First-principles data

r²SCAN gives LuFe10Ge2 in Immm an E_f of -0.12 eV atom⁻¹.
r2SCAN+rVV10 gives AlCrO7P in No. 14 (without spin polarization) an E_f of -2.35 eV atom⁻¹.
r²SCAN predicts that ReMnGe2 in Pmc21 has an E_f of 0.01 eV atom⁻¹.
r²SCAN gives Al2FeGe in No. 38 an E_f of -0.04 eV atom⁻¹.
r2SCAN+U+rVV10 gives ZrFeF7 in No. 15 an E_f of -3.42 eV atom⁻¹.
r2SCAN+rVV10 predicts that SiS2 (silicon(IV) sulfide) in No. 227 has an E_f of -0.63 eV atom⁻¹. In experiments on SiS2 (Ibam), the formation enthalpy is -250.6 kJ/mol (298 K).
r2SCAN+rVV10 predicts that Mg5CBi2 in C2/c has an E_f of -0.17 eV atom⁻¹.
r²SCAN gives LaSr2Si in No. 129 an E_f of -0.28 eV atom⁻¹.
r2SCAN+rVV10 predicts that Ge3S5 in No. 12 has an E_f of -0.36 eV atom⁻¹.
r²SCAN gives D024 Ni3Ti an E_f of -0.47 eV atom⁻¹. In the lab, it shows a formation enthalpy of -175 kJ/mol (solution calorimetry in liquid Al).
r2SCAN+D4 predicts that Sc2CHF in No. 156 has an E_f of -1.73 eV atom⁻¹.
r2SCAN+rVV10 predicts that Cd4As2IF in I-42m has an E_f of -0.59 eV atom⁻¹.
r²SCAN gives Au4Ti in No. 87 an E_f of -0.31 eV atom⁻¹.
r²SCAN predicts that Fe3Ti2Sb in No. 164 has an E_f of -0.17 eV atom⁻¹.
r²SCAN predicts that Zn3O in C2 has an E_f of -0.78 eV atom⁻¹.
r²SCAN gives Cu2TaO3 in Cmcm an E_f of -1.76 eV atom⁻¹.